Calculated properties

compound, space group, system, functional, remark, result, lab value
monoclinic TaNb3P4, "C2, monoclinic", -, PBEsol, doubtful, shear modulus (VRH average) 109.7 GPa; aggregate Young's modulus Y (VRH) 279.6 GPa; ν (Hill average) 0.274; longitudinal wave velocity of the polycrystalline aggregate 6.724 km/s; S-wave velocity of the polycrystalline material 3.751 km/s; θD from elastic constants 498.3 K, -
D019 Ti3Ga, -, "neutral V_{Ga}, 24-atom simulation cell", WC, doubtful, net spin magnetic moment per cell 0.016 μ_B; maximum site-projected spin moment 0.001 μ_B, -
trigonal HfTeSe, "P3m1, trigonal", -, PBE+D3(BJ), -, unit-cell parameter a 3.791 Å; c 6.379 Å, -
wurtzite copper(I) chloride, "P63mc, hexagonal", "(11-20) facet, 7.6 Å thick film", PBE+D3(BJ), doubtful: it includes the strain energy of another functional's geometry, surface energy 0.22 J m⁻², -
aluminum arsenide (AlAs), -, "slab cut parallel to the (10-10) plane, ~14 Å thick, outermost As replaced by N", PBEsol, -, E_vac − E_CBM 3.92 eV, -
TiNb2CN2, I4mm, "(110) surface, 6.6 Å film", rev-vdW-DF2, -, work function 3.53 eV, -
monoclinic CsGaSe3, "P21/c, monoclinic", "(010) facet, 19.2 Å thick film", PBE0@PBE, -, calculated smallest direct gap 3.583 eV, "bulk CsGaSe3 (monoclinic, one-dimensional chains with diselenide units, P21/c): band gap 2.17 eV (powder, UV/vis diffuse reflectance)"
cubic lead chloride (PbCl2), "Fm-3m, cubic", "neutral Cu_{i}, 24-atom simulation cell", PBE, -, net spin magnetic moment per cell 0.999 μ_B; maximum site-projected spin moment 0.380 μ_B, -
rhombohedral Ga2CS, "R3m, rhombohedral", "(11-20) facet, 3.5 Å thick film", PBE, -, IP 5.44 eV, -
hexagonal AlInO3, "P63/mmc, hexagonal", -, HSE06, -, calculated maximum bandgap in the neighbourhood of the Fermi energy 4.036 eV; calculated ε(lowest unoccupied) − ε(highest occupied) 4.036 eV, -
Mo, Im-3m, "(001) surface, 7.8 Å film", RPBE, -, mean density of states in a window of roughly ±0.2 eV centred on EF 1.380 states/eV per atom, -
trigonal Ge3C2S2, "P3, trigonal", "Sb_{S} (3-fold site), 1 out of 8", LDA, -, mean density of states in a window of roughly ±0.4 eV centred on EF 0.154 states/eV per atom, -